compound & symmetry & case & functional & volume [Å^3/atom] & expt. \\
\hline
Ag & - & - & PBEsol & 16.6 & volume 17.06 Å³/atom (diffraction) \\
Hf2TiMoC4 & C2/m & uniaxially strained by -1% along [010] & r²SCAN & 11.2 & - \\
Ti3Pt2NiGe3 & I-4m2 & - & PET-OMat-S (machine-learned potential) & 17.0 & - \\
Ti2SiGe & C2/m & -1% biaxial strain in the (001) plane & PBEsol & 14.7 & - \\
IrPd3Si4 & Pm & - & LDA & 14.1 & - \\
Fe2GaO4 & Imma & - & PBE & 10.7 & - \\
ordered Zr0.25Ti0.75Si & Pm & uniaxially strained by -1% along [010] & MACE-MPA-0 (machine-learned potential) & 15.5 & - \\
Zr2AgCuSi4 & P-4m2 & uniaxially strained by -0.5% along [110] & PET-OMat-S (machine-learned potential) & 16.3 & - \\